First-principles data

C15 ZrZn2 (space group Fd-3m) | MS2 | lattice constant a 7.294 Å [measured: a = 7.396 Å (C15 Cu2Mg type)]
O<sub>11</sub>Pb<sub>2</sub>Se<sub>2</sub>V<sub>2</sub> (space group #2), on the r2SCAN structure | r2SCAN0 | computed smallest direct gap 4.61 eV
antifluorite magnesium plumbide, on the r2SCAN structure | G0W0@r2SCAN | computed bandgap energy 0.44 eV
CuGa<sub>3</sub>K<sub>2</sub>Se<sub>6</sub> (space group #15), on the r2SCAN+rVV10 structure | r2SCAN0 | computed smallest direct gap 3.33 eV
Mn4Nb2O9 (space group P-3c1) | r2SCAN0 | ΔH<sub>f</sub> -2.59 eV atom⁻¹
IrZr (space group #221) | r2SCAN+rVV10 | lattice constant a 3.283 Å [measured: a = 3.318 Å (B2)]
marcasite-type iron diselenide (space group #58) | r2SCAN+D4 | longitudinal sound velocity 6.06 km/s | transverse sound speed c<sub>T</sub> 3.79 km/s | Debye temperature 489 K [measured: Debye temperature = 366 K (calorimetric, near 0 K, from T^3 law)]
fcc cesium | HSE06 hybrid DFT | lattice constant a 7.850 Å
cubic uranium dioxide | B3LYP | polycrystalline shear modulus G 85.0 GPa | isotropic Young's modulus 223 GPa | isotropic Poisson's ratio 0.313 | elastic stiffness coefficient c<sub>11</sub> 376 GPa | elastic stiffness coefficient c<sub>12</sub> 110 GPa | elastic stiffness coefficient c<sub>13</sub> 110 GPa [measured: shear modulus = 82.2 GPa (fluorite, ceramic, 300 K, corrected to full density, sound speeds), Young's modulus = 181.43 GPa (293 K), Poisson's ratio = 0.325 (CaF2 type, ceramic), C11 = 389.3 GPa (experiment of Fritz), C12 = 118.7 GPa (298 K)]
BaO<sub>5</sub>Sm<sub>2</sub>Zn (space group #62) | revPBE | static dielectric constant ε<sub>0</sub> 31.3 [measured: static permittivity = 18.5 (ceramic, microwave frequency (GHz))]
Mo2BC (space group Cmcm) | r2SCAN0 | ΔH<sub>f</sub> -0.27 eV atom⁻¹
B<sub>3</sub>Cd<sub>4</sub>GdO<sub>10</sub> (space group #8), on the r2SCAN structure | r2SCANh | computed bandgap energy 3.48 eV
ScOs2 (space group P63/mmc) | r2SCANh | net magnetization 0.14 μ_B/atom
lacunar spinel GaSe<sub>8</sub>V<sub>4</sub> (space group #216) | vdW-DF-cx | lattice constant a 10.094 Å [measured: a = 10.141 Å (cubic lacunar spinel, powder, 300 K, x-ray diffraction)]
titanite-type CaO<sub>5</sub>Si<sub>2</sub> | r2SCAN, at 300 K with vibrations | mean atomic volume 10.1 Å3/atom [measured: volume = 10.00 Å³/atom (diffraction)]
pyrite-type silicon diphosphide | r2SCAN meta-GGA | ΔH<sub>f</sub> -0.14 eV atom⁻¹